Tl2P2S6 (Immm): theory against experiment

Volume. Calculations give 24.23 Å³/atom with r2SCAN+rVV10, 25.68 Å³/atom with r2SCANh, 26.95 Å³/atom with hybrid DFT (HSE06), 25.46 Å³/atom with r2SCAN+SOC, 23.75 Å³/atom with PET-OMAD-S (machine-learned potential), 24.24 Å³/atom with optB86b-vdW, 23.59 Å³/atom with DFT-PBEsol, 27.81 Å³/atom with PET-OMat-S (machine-learned potential), 23.98 Å³/atom with vdW-DF3-opt2, 25.36 Å³/atom with rSCAN, 25.57 Å³/atom with DFT (r2SCAN), 21.91 Å³/atom with DFT (LDA) and 27.6 Å³/atom with DFT-PBE. Experiment gives 24.65 Å³/atom (diffraction).